DFT results

formula, symmetry, system, method, remark, result, observed
Ti4Pt3NiGe4, R3m, -, PET-OMat-S (machine-learned potential), -, B_0 148 GPa, -
InPd₆Zr, P4/mmm, -, PET-OMat-S (machine-learned potential), -, elastic tensor component C44 80.77 GPa; ν_H 0.319; longitudinal sound velocity v_l (polycrystalline) 4.671 km/s; isotropic aggregate V_S 2.409 km/s; Θ_D (elastic) 316.1 K, -
antiperovskite Co₄N, -, (001)-plane biaxial strain: +1.6%, SevenNet-l3i5 (machine-learned potential), -, min. optical phonon freq. at Γ (imag. as negative) 84.06 cm⁻¹, -
HgCd₃MgO₅, P1, -, r2SCAN, doubtful: the cell and its end members may not have kept one structure, ΔE_mix vs. I-4 MgCd₄O₅ and I-4 MgHg₄O₅ -2.585 meV/atom, -
Ti2SnO6, Ima2, -, PBEsol, without LO-TO splitting, highest optical phonon frequency at Γ 952 cm⁻¹, -
Cu₂Te₂S, C2/m, -, PBEsol, -, min. optical phonon freq. at Γ (imag. as negative) 36.77 cm⁻¹, -
AgBi₄LaS₈, R3m, lattice parameters set to LaIn₄AgS₈ values, HSE06, -, theoretical direct band gap 2.062 eV, -
PtRhTa, P6₃/mmc, -, r2SCAN, -, density 16.85 g cm⁻³; avg. NN distance r_NN 2.630 angstrom; a 4.462 angstrom; cell length c 5.476 angstrom; average distance from the Pt site to its 11 nearest neighbors 2.792 angstrom, -
BiSb₃O₂Se₄, Cm, -, r2SCAN, doubtful: the cell and its end members may not have kept one structure, ΔE_mix vs. Cmc21 Bi₂OSe₂ and Cmc21 Sb₂OSe₂ 12.78 meV/atom, -
HgAg₂SiSeTe₃, Cm, -, HSE06, -, formation energy -0.2 eV per atom, -
Ga₂InAs₃, P6₃mc, lattice parameters set to InGa₂P₃ values, N12, -, theoretical band gap 0.6 eV, -
B19 PtV, Pmma, uniaxial strain ε = +1.5% along [001], HSE06, without LO-TO splitting, highest optical phonon frequency at Γ 231 cm⁻¹, -
B₃NP₂, Imm2, uniaxial strain ε = +3.6% along [001], HSE06, -, theoretical direct band gap 2.016 eV, -
Ag2CdI4, I-42m, -1.2% biaxial strain in the (100) plane, PET-OMat-S (machine-learned potential), without LO-TO splitting, highest optical phonon frequency at Γ 135 cm⁻¹, -
Rb₄HClBr₂, P2/m, uniaxial strain ε = -2% along [001], HSE06+BSE, -, binding energy E_bind of the lowest momentum-direct exciton 1.392 eV; optical gap (lowest bright exciton) 3.330 eV; RI at 589 nm (incl. excitons) 1.844, -
Cu3Au-type SnNi₃, -, uniaxial strain ε = -0.8% along [001], r2SCAN, without LO-TO splitting, highest optical phonon frequency at Γ 264 cm⁻¹, -
Pt2CuZn, Pmm2, -, LDA (VWN), -, theoretical band gap 0.0 eV, -
Gd2Co5IrPt4, Immm, -, MACE-MPA-0 (machine-learned potential), -, Voigt–Reuss–Hill shear modulus 64.99 GPa; Hill Young's modulus E_H 172.8 GPa; maximum zone-centre phonon frequency ω_max of the modelled cell 235.7 cm⁻¹; ΔE_mix vs. P6/mmm GdIr₃Pt₂ and P6/mmm GdCo₃Pt₂ -10.14 meV/atom; ν_H 0.330; longitudinal sound velocity v_l (polycrystalline) 4.371 km/s, -
Co₂BaSb₂, Fmmm, -, LDA, -, magnetic moment per atom 0.3 μ_B/atom, -
α-AlAgO₂, -, -, SevenNet-l3i5+D3(BJ) (machine-learned potential), -, V/N 11 Å³ per atom, AlAgO2 (P63/mmc): volume = 11.09 Å³/atom (diffraction)
beta-TaNO, P21/c, +1.6% biaxial strain in the (010) plane, SG4, -, "relative permittivity ε_r (electronic contribution, averaged over directions) 8.810; direction-averaged n(0) 2.968", -
CsHgZn3As3, Pmm2, -, r2SCAN, -, formation energy -0.3 eV per atom, -
Y₂O₃, Pbcn, pressurized to 5 GPa, DD-r2SCANH, -, theoretical direct band gap 7.167 eV, Y2O3 (Ia-3) at ambient pressure: band gap = 5.8 eV
InCu₄Lu, F-43m, "(001) in-plane biaxial strain of +3.6%, no out-of-plane cell relaxation", r2SCAN, without LO-TO splitting, highest optical phonon frequency at Γ 239 cm⁻¹, -
Pt₉TiHf₂, P-3m1, -, r2SCAN, -, electronic DOS in a window of about ±0.4 eV centered on the Fermi energy 0.424 states/eV per atom, -
Ga₂Au₂Se₃S, Pm, lattice parameters set to Au₂Al₂Se₃S values, HSE06+D3, -, theoretical band gap 1.7 eV, -
cubic SrCl₂, -, uniaxial strain ε = -2.4% along [110], PBEsol+D3(BJ), -, strain energy 1.773 meV/atom; longitudinal stress in uniaxial tension (+) or compression (−) -0.826 GPa, -
Zn₇V, Fm-3m, -, HSE06, -, electronic DOS in a window of about ±0.2 eV centered on the Fermi energy 0.200 states/eV per atom, -
Sc5YN6, P-3m1, -, r2SCAN, -, elastic tensor component C33 428.8 GPa; elastic tensor component C44 153.0 GPa; ν_H 0.193; longitudinal sound velocity v_l (polycrystalline) 9.467 km/s; isotropic aggregate V_S 5.839 km/s; Θ_D (elastic) 837.9 K, -
TiAg₃F₇, R3m, uniaxial strain ε = -1% along [11-20], PBEsol, -, theoretical band gap 1.4 eV, -
ordered Ta₀.₂₅Nb₀.₇₅Cr₂, P-4m2, -, PBEsol, -, formation energy -0.1 eV per atom, -
ZnMg₄S₂Se₃, Imm2, -, PBEsol, -, "min. optical phonon freq. at Γ (imag. as negative) 48.66 cm⁻¹; relative permittivity ε_r (electronic contribution, averaged over directions) 4.920; direction-averaged n(0) 2.218", -